Ca11Re4O24 (I41): theory against experiment

Volume: expt.: 12.64 Å³/atom (diffraction) | calculated: r2SCAN 12.68 Å³/atom